Calculated properties

DFT-HSE06 run on ullmannite-type IrSbSe, (001)-oriented surface, 12.4 Å thin film finished: theoretical energy band gap = 0.89 eV
r2SCAN+rVV10 run on MoSSe [Pmma, No. 51], 2D form, 1 layer thick finished: theoretical energy band gap = 1.74 eV; vs lab value: MoSSe (Janus 1H monolayer, P3m1): optical gap = 1.75 eV (monolayer, 77 K, photoluminescence)
DFT-r2SCAN run on RhPdAs, (10-10) film, about 11 Å thick (on the ordered crystal's own axes), with Ni for the outermost Pd finished: theoretical energy band gap = 0.00 eV
DFT-HSE06 run on HfN2OZr [I4mm, No. 107], (100)-oriented surface, 6.0 Å thin film finished: theoretical energy band gap = 3.50 eV
vdW-DF3-opt1 run on MgRh2In [Fm-3m], (110) surface, 4.4 Å film finished: theoretical energy band gap = 0.00 eV
DFT-PBEsol run on GaMnNbRu [F-43m, No. 216] finished: theoretical energy band gap = 0.00 eV
DFT-r2SCAN run on PtTi, (110)-cut slab, ≈8 Å thick, Pt → Au substitution at the outermost Pt sites finished: theoretical energy band gap = 0.00 eV
DFT-PBEsol run on Ga2MgRu [P21/c, No. 14], (010)-oriented surface, 3.7 Å thin film finished: theoretical energy band gap = 0.00 eV
DFT-HSE06 run on Li2S3Sn [Cc, No. 9] finished: theoretical energy band gap = 3.19 eV; vs lab value: Li2S3Sn (monoclinic, C2/c): band gap = 2.38 eV
mBEEF run on Al2SiTe [I-42d, No. 122] finished: theoretical energy band gap = 1.48 eV
HSE06+D3(BJ) run on Hf4Se8Te2Zr [Cm, No. 8], 2D form, 2-layer finished: theoretical energy band gap = 0.44 eV
optB88-vdW run on AuNb3Ta2 [Cmmm, No. 65] finished: theoretical energy band gap = 0.00 eV
DFT (LDA) run on Ge3Ni2SiTiV [C2/m, No. 12] finished: theoretical energy band gap = 0.00 eV
r2SCAN-L run on Cu4GeS4SiTe4Zn2 [Amm2, No. 38] finished: theoretical energy band gap = 0.00 eV
HSEsol run on AgO8ScTe2 [Cmmm, No. 65], (010)-oriented surface, 10.7 Å thin film finished: theoretical energy band gap = 1.05 eV
MN12-SX run on zinc tantalate [C2/m, No. 12] finished: theoretical energy band gap = 5.63 eV; vs lab value: ZnTa2O6 (Pbcn): band gap = 4.36 eV
DFT-HSE06 run on MgRh2W [P4/mmm, No. 123] finished: theoretical energy band gap = 0.00 eV
HSEsol run on Bi3Sr2 [Pnna, No. 52], (001)-oriented surface, 6.6 Å thin film finished: theoretical energy band gap = 0.00 eV
BEEF-vdW run on Ru2Rh3Pt4 [C2/m] finished: theoretical energy band gap = 0.00 eV
DFT-PBEsol run on BaCu2P2 [I4/mmm, No. 139] finished: theoretical energy band gap = 0.00 eV
DFT-PBEsol run on AlCoIrMg [F-43m, No. 216] finished: theoretical energy band gap = 0.00 eV
DFT-HSE06 run on Ba3MnN3 [P63/m], (0001) surface, 10.9 Å film finished: theoretical energy band gap = 0.00 eV
DFT-HSE06 run on CGaTi2 [R-3m, No. 166], (11-20)-oriented surface, 4.6 Å thin film finished: theoretical energy band gap = 0.00 eV
DFT-r2SCAN run on AsBi3SbSe2 [P-1, No. 2] finished: theoretical energy band gap = 0.00 eV
HSE03 run on ordered ZrSe1.5Te0.5 [Cm, No. 8] finished: theoretical energy band gap = 0.22 eV
HISS run on PbSnSSe [R-3m] finished: theoretical energy band gap = 0.36 eV
DFT-PBEsol run on InTa4 [I4/m, No. 87], (001)-oriented surface, 5.2 Å thin film finished: theoretical energy band gap = 0.00 eV
HSE12s run on Cl6CrNaTl2 [P-3m1, No. 164] finished: theoretical energy band gap = 4.19 eV
DFT-HSE06 run on tantalum arsenide [P63/mmc, No. 194], (10-10)-oriented surface, 17.3 Å thin film finished: theoretical energy band gap = 0.00 eV
r2SCAN+rVV10 run on SSb6Te8 [Cm, No. 8] finished: theoretical energy band gap = 0.46 eV
DFT-HSE06 run on Ge2TeSe [P4/mmm] finished: theoretical energy band gap = 0.22 eV
DFT-HSE06 run on FeHf2PtSb2 [I-42d, No. 122] finished: theoretical energy band gap = 1.69 eV